With r²SCAN+rVV10 shifted to the HSE06 gap, we obtain for K<sub>2</sub>TlVTe<sub>4</sub> [I-42m] a calculated absorption threshold measured from the band-gap energy of 0.05 eV, an E<sub>onset</sub> (direct absorption, α = 10/μm) of 2.04 eV and a maximum theoretical PV efficiency for a 0.5-micrometer-thick absorber (direct absorption only) of 29.8 %.

Calculations on Mg<sub>14</sub>NiGa [Amm2] with r2SCAN yield an occupation n_3d per Ni atom of 9.1, a normalized first moment of the occupied Ni 3d projected density of states about E<sub>F</sub> of -1.32 eV, an occupation n_4s per Ga atom of 1.7, a normalized first moment of the occupied Ga 4s projected density of states about E<sub>F</sub> of -6.26 eV, an occupation n_4p per Ga atom of 3.6 and a normalized first moment of the occupied Ga 4p projected density of states about E<sub>F</sub> of -2.71 eV.

Calculations on Y<sub>3</sub>P<sub>2</sub>Te [P6<sub>3</sub>/mmc] with r²SCAN+rVV10 yield a perceptual lightness L* of 59, a redness (a*) of 2, a CIE b* of -6 and a C* value in CIELAB color space of 6.

When MgGeO3 (Pbca) is measured, the optical gap is 5.68 eV (polycrystal, 295 K, diffuse reflectance). Calculations on clinopyroxene magnesium metagermanate with GW (G0W0 from r²SCAN) yield a calculated E<sub>g</sub>^dir of 5.96 eV, a quasiparticle weight at the valence band maximum of 0.79, a QP weight at the CBM of 0.85, a calculated band gap in the presence of spin-orbit coupling of 5.80 eV and a calculated lowest direct bandgap including spin-orbit interaction of 5.96 eV.